DFT results

At the r²SCAN+rVV10 level, Sc2SiS (I41/amd, tetragonal) shows a calculated band gap of 0.00 eV.
At the HSE06 hybrid DFT level, V4SnO12 (C2, monoclinic) shows a calculated band gap of 4.24 eV.
According to HSE06 hybrid DFT, Ag2S3 (C2/c, monoclinic) has a calculated band gap of 2.28 eV.
At the HSE06 hybrid DFT level, ZrSeS (P3m1) shows a calculated band gap of 1.17 eV. Experiment gives ZrSeS (alloy, P-3m1) a band gap of 1.32 eV (optical absorption).
According to HSE06 hybrid DFT, β-chromium arsenate has a calculated band gap of 4.26 eV.
At the HSE06 hybrid DFT level, La2SrO4 (Fd-3m, cubic) shows a calculated band gap of 5.16 eV.
At the HSE06 hybrid DFT level, BeCdTe2 (I-42d, tetragonal) shows a calculated band gap of 2.66 eV.
According to r2SCAN meta-GGA, Ag2BaGeS4 (P3121, trigonal) has a calculated band gap of 1.69 eV. In the lab, Ag2BaGeS4 (I-42m) shows a band gap of 2.02 eV (powder, UV-Vis-NIR diffuse reflectance).